Calculated properties

| formula | symmetry | system | theory | remark | result | measured |
|---|---|---|---|---|---|---|
| MoSe2 | R3m | on the lattice of MoS2 | rev-vdW-DF2 | without LO-TO splitting | maximum zone-center phonon frequency (no LO-TO splitting) 358 cm⁻¹ | MoSe2 (2H, P63/mmc): highest zone-centre phonon = 353 cm⁻¹ (few layers, film, 2 layers, 300 K, confocal Raman) |
| Cr3MnSi4 | R3 | biaxially strained by -1.6% in the (0001) plane | LAK | - | density of electronic states g(E) within roughly 0.2 eV on either side of the Fermi level 0.503 states/eV per atom; DOS spin polarization near E_F 25.77 % | - |